Simulation summary

[GGA-PBE] Nb, (001)-oriented film, about 10 Å thick, with Ta for the outermost Nb: average DOS within approximately ±0.2 eV of the Fermi level = 0.885 states/eV per atom
[PW91] monoclinic HfO2 (No. 14) (remark: doubtful: it includes the strain energy of another functional's geometry): E_form = -3.61 eV/atom; vs lab value: formation enthalpy = -1144.7 kJ/mol (monoclinic, 298 K)
[PBE+D3] C3GeSi4 (No. 215), neutral C-site vacancy (V_C), 64-atom cell (remark: doubtful): average DOS within approximately ±0.4 eV of the Fermi level = 0.084 states/eV per atom
[GGA-PBE] Cd3CoS2Se2 (No. 38) (remark: doubtful: the gap is so narrow that the bands may be inverted): m_h* (harmonic average over directions) = 0.317 m0
[GGA-PBEsol] AlAs2In4P3 (No. 8): lattice parameter a = 7.197 Å, unit cell dimension b = 4.155 Å, c-axis lattice parameter = 17.15 Å
[GGA-PBEsol] Cu2Pt (No. 139), neutral antisite Pt on the Cu sublattice (Pt_Cu), 27-atom cell: average DOS within approximately ±0.4 eV of the Fermi level = 0.508 states/eV per atom
[r²SCAN] TaTiCN (P4/mmm), neutral Ta vacancy, 32-atom cell: average nearest-neighbor outward relaxation at the defect site = 0.019 Å, maximum atomic displacement in the host lattice = 0.130 Å
[PET-MAD-S 1.6 (machine-learned potential)] rock-salt PbSe (Fm-3m), (001) surface, 18.5 Å film: specific surface energy = 0.20 J/m²
[SCAN] Rb4STe (No. 166), neutral S-site vacancy (V_S), 24-atom cell, from the pure elements (remark: doubtful: it includes the strain energy of another functional's geometry): formation enthalpy = 4.13 eV
[GGA-PBEsol] CN2NbTi2 (No. 71), (0 0 1) slab, 13.7 Å film: specific surface energy = 2.69 J/m²
[GGA-PBE] MoS4W (No. 187), under +2.25% of biaxial strain in the (0001) plane: theoretical widest band gap in the vicinity of the Fermi level = 0.539 eV, theoretical gap between the highest occupied and lowest unoccupied levels = 0.539 eV; vs lab value: unstrained MoS4W (alloy, P63/mmc): band gap = 1.4 eV (photoluminescence at ambient conditions)
[GGA-PBEsol] AlGaO6Sc2 (No. 146), Sn dopant on an Al site (Sn_Al), 1 in 4: net spin magnetic moment per cell = 0.924 μ_B, maximum atom-resolved spin moment = 0.291 μ_B
[GGA-PBE] SeTi (No. 62), (0 0 1) slab, 12.3 Å film: work function Φ = 3.82 eV
[PBE+D3(BJ)] Al2NP (C222), under +0.8% of biaxial strain in the (110) plane (on the ordered crystal's own axes) (remark: doubtful): average DOS within approximately ±0.4 eV of the Fermi level = 0.081 states/eV per atom
[rev-vdW-DF2] HfSe4Zr (No. 12), two-dimensional structure, 1 layer (remark: doubtful: it includes the strain energy of another functional's geometry): E_form = -1.31 eV/atom
[rev-vdW-DF2] Ge2SSe3Sn2 (No. 6), two-dimensional structure, 2 layers: m_h* (harmonic average over directions) = 0.283 m0
[r²SCAN] Y3LuAl2O9 (P31m) (remark: doubtful: the cell and its end members may not have kept one structure): mixing energy relative to YLuO3 and YAlO3 in the P3m1 structure = -83.97 meV/atom
[PBE0] Al2N5Sc3 (No. 166): theoretical widest band gap in the vicinity of the Fermi level = 2.015 eV, theoretical gap between the highest occupied and lowest unoccupied levels = 2.015 eV
[GGA-PBEsol] N5Nb4Ta (No. 187): E_form = -1.38 eV/atom
[GGA-PBE] AlIn2N3 (No. 156), neutral N-site vacancy (V_N) (site 2 of 6), 48-atom cell, from the pure elements: formation enthalpy = 2.97 eV
[r²SCAN+rVV10] FeRu (No. 227), (0 0 1) slab, 3.7 Å film (remark: not the ground state): average DOS within approximately ±0.2 eV of the Fermi level = 1.176 states/eV per atom, degree of spin polarisation around E_F = -7.07 %, maximum atom-resolved spin moment = 2.953 μ_B
[r²SCAN] w-BN, (11-20) slab, 6.4 Å film (remark: doubtful: it includes the strain energy of another functional's geometry): specific surface energy = 2.42 J/m²
[vdW-DF-C09] CdGeI4 (No. 6), two-dimensional structure, 3 layers: electron affinity (EA) = 4.00 eV
[PBE+D3(BJ)] GaIn3Se3Te (No. 156), Si dopant on an In site (Si_In) (next to 1 In and 3 Te), 1 in 12: lattice parameter a = 4.024 Å, average of the 4 shortest interatomic distances from the doping site = 2.612 Å, change in average atomic volume = -1.657 %